Pr2Mo2C3 (P21/c): theory against experiment

Volume
- calculated, r2SCAN: 16.08 Å³/atom
- experiment: 15.66 Å³/atom (diffraction)